{"compound": "Ga2SbB2P5", "space_group": "#8", "method": "DFT-HSE06", "volume per atom [Å3/atom]": 20.0}
{"compound": "CuInSe2", "space_group": "#160", "method": "DFT-PBEsol", "volume per atom [Å3/atom]": 24.0, "experiment": "CuInSe2 (I-42d): volume = 24.24 Å³/atom (diffraction)"}
{"compound": "NaS", "space_group": "#2", "method": "GW (G0W0 from HSE06)", "calculated band gap [eV]": 4.32}
{"compound": "SnPbSi", "space_group": "#156", "method": "MS2", "remark": "doubtful: it includes the strain energy of another functional's geometry", "formation energy per atom [eV/atom]": 0.33}
{"compound": "ordered Hf1.5Zr0.5Pd", "space_group": "#99", "method": "PET-OMat-S (machine-learned potential)", "remark": "without LO-TO splitting", "ω_max(Γ) [cm⁻¹]": 181}
{"compound": "La6FeRuBi2", "space_group": "R3m", "method": "PET-OMat-S (machine-learned potential)", "remark": "doubtful: the cell and its end members may not have kept one structure", "E_mix (ref. La3FeBi and La3RuBi, both R3m) [meV atom⁻¹]": -4.399}
{"compound": "ZnAl2SnO6", "space_group": "#146", "method": "rigid-ion Morse (force field)", "lowest ω_opt(Γ) (< 0 if imaginary) [cm⁻¹]": 175.8}
{"compound": "ThTlInF6", "space_group": "P-6", "method": "DFT-r2SCAN", "a-axis lattice constant [Å]": 6.853, "unit cell dimension c [Å]": 3.842, "mass density [g/cm3]": 7.068, "mean NN distance [Å]": 2.441, "distance from indium to the closest atom in its first coordination shell [Å]": 2.718, "longest center-to-vertex distance in the In coordination polyhedron [Å]": 3.017}
{"compound": "Al6N3PAs2", "space_group": "#157", "method": "PET-OMAD-S (machine-learned potential)", "remark": "without LO-TO splitting", "ω_max(Γ) [cm⁻¹]": 615}
{"compound": "Cd2Zn2SeS3", "space_group": "#5", "method": "PET-OMAD-S (machine-learned potential)", "remark": "without LO-TO splitting", "ω_max(Γ) [cm⁻¹]": 309}
{"compound": "NbSiAs", "space_group": "#129", "system": "(110) plane strained biaxially by -2%", "method": "SG4", "volume per atom [Å3/atom]": 15.2, "experiment": "unstrained NbSiAs (P4/nmm): volume = 16.04 Å³/atom (diffraction)"}
{"compound": "PbZnSeTe", "space_group": "#9", "system": "lattice parameters set to CdZnSeTe values", "method": "DFT-HSE06", "calculated band gap [eV]": 1.07}